Task: estimate the PBE+D2 result for alpha-magnesium chloride [R-3m, No. 166].
Answer: calculated band gap 5.59 eV
Experiment gives MgCl2 (R-3m) a band gap of 9.2 eV.

Task: estimate the r²SCAN result for tetragonal CaGe2Pd2 [I4/mmm, No. 139] (+1.5% biaxial strain in the (001) plane).
Answer: calculated band gap 0.00 eV
Measurements on unstrained CaGe2Pd2 (I4/mmm) find a band gap of 0 eV (a metal, no gap).

Task: estimate the PBE0@PBE result for Mg3SSe2 [I-4m2].
Answer: calculated band gap 4.43 eV

Q: What does HSE give for trigonal AlAsBN [P3m1, No. 156]?
A: The calculated band gap is 1.22 eV.

Q: What does r²SCAN give for Hf3ScTi4Si8 [Pm]?
A: The calculated band gap is 0.00 eV.

Task: estimate the HSE result for a two-dimensional (2D) nanosheet of HfS4Sn (on the lattice of TiSnS4).
Answer: calculated band gap 1.02 eV

Task: estimate the HSE result for wurtzite zinc telluride.
Answer: calculated band gap 1.77 eV
Experiment gives ZnTe (P63mc) a band gap of 2.3 eV (nanostructure, micro-photoluminescence of single nanowires at room temperature).

Task: estimate the GGA-PBEsol result for tetragonal GaNbO6Sr2 [P4/mmm, No. 123].
Answer: calculated band gap 0.80 eV
In the lab, GaNbO6Sr2 (I4/m) shows a band gap of 3.8 eV (powder, diffuse reflectance).

Q: What does DFT-LDA give for hexagonal C6Nb2TaTi3 [P-6, No. 174] (on the lattice of V3TaNb2C6)?
A: The calculated band gap is 0.00 eV.

Task: estimate the mBJ result for rhombohedral calcium titanate [R3m, No. 160].
Answer: calculated band gap 3.29 eV
Experimentally, CaTiO3 (orthorhombic perovskite, Pnma) has a band gap of 3.46 eV.

Task: estimate the optB88-vdW result for orthorhombic tin disulfide [Ibam, No. 72].
Answer: calculated band gap 1.75 eV
In experiments on SnS2 (P-3m1), the band gap is 2.28 eV (single crystal, 300 K, indirect, XPS and IPES).

Q: What does GGA-PBE give for orthorhombic ordered SnS0.75Se0.25 [Cmmm, No. 65]?
A: The calculated band gap is 0.00 eV.
Measurements on SnS0.75Se0.25 (alloy, orthorhombic, Pnma) find a smallest direct gap of 1.2 eV (film, UV-Vis transmission).

Task: estimate the mBJ result for trigonal BInN4Sc2 [P3m1, No. 156].
Answer: calculated band gap 1.70 eV

Q: What does PBEsol+D3(BJ) give for tetragonal Se2Sr [I4/mmm, No. 139]?
A: The calculated band gap is 0.60 eV.

Task: estimate the HSE06@PBE result for hexagonal potassium selenide [P63/mmc, No. 194] (on the lattice of K2S).
Answer: calculated band gap 3.49 eV

Task: estimate the GFN1-xTB (tight binding) result for Si [I-43m] (+3.6% uniaxial strain along [001]).
Answer: calculated band gap 0.75 eV
In experiments on unstrained Si (diamond, Fd-3m), the band gap is 1.12 eV (300 K).

Task: estimate the HSE result for a two-dimensional (2D) nanosheet of FeMnP2Te6.
Answer: calculated band gap 0.00 eV

Task: estimate the SCAN result for MoReSe4 [P-6m2] (at 1.5 GPa).
Answer: calculated band gap 0.00 eV

Q: What does DFT-LDA give for hexagonal LuPt5 [P6/mmm, No. 191]?
A: The calculated band gap is 0.00 eV.

Q: What does GW (G0W0@PBE) give for trigonal AlBaHSi [P3m1, No. 156] (+1% biaxial strain in the (10-10) plane) (remark: doubtful: the step to a band edge, which was taken from another method's bands, may not hold here)?
A: The calculated band gap is 1.03 eV.

Task: estimate the PBE0@PBE result for CSi5N8 [I-4].
Answer: calculated band gap 4.35 eV

Q: What does r²SCAN give for cooperite (platinum(II) sulfide) (+0.75% biaxial strain in the (001) plane)?
A: The calculated band gap is 0.80 eV.
As measured, unstrained PtS (P42/mmc) has an optical gap of 0.8 eV (298 K).

Q: What does HSE give for a two-dimensional (2D) nanosheet of MnPTe3?
A: The calculated band gap is 0.00 eV.

Q: What does PBE+D3(BJ) give for orthorhombic ordered Sr0.5Ca1.5ZnP2 [Amm2, No. 38]?
A: The calculated band gap is 0.28 eV.

Task: estimate the HSE06@PBE result for tetragonal MgO4Sn3 [P4mm, No. 99].
Answer: calculated band gap 0.98 eV

Q: What does GGA-PBEsol give for a two-dimensional (2D) nanosheet of Bi2InSbSe6?
A: The calculated band gap is 0.72 eV.

Task: estimate the PBEsol+D3 result for rhombohedral ordered In0.5Al0.5Sb [R3m, No. 160].
Answer: calculated band gap 0.53 eV

Task: estimate the DFT-LDA result for orthorhombic boron nitride [Fmm2, No. 42] (+0.75% biaxial strain in the (010) plane).
Answer: calculated band gap 3.30 eV
Measurements on unstrained BN (phase not stated) find a band gap of 5.9 eV (298 K).

Q: What does PBE+SOC give for tetragonal Al5CuW2 [P4/mmm, No. 123]?
A: The calculated band gap is 0.00 eV.

Q: What does HSE06@PBE give for monoclinic BeGa2O4 [P21/m, No. 11]?
A: The calculated band gap is 4.38 eV.

Q: What does rSCAN give for La4YLuO9 [Cm] (+1% biaxial strain in the (100) plane)?
A: The calculated band gap is 4.36 eV.

Task: estimate the GW (G0W0@PBE) result for trigonal ordered Mg0.5Cd0.25Zn0.25O [P3m1, No. 156].
Answer: calculated band gap 1.76 eV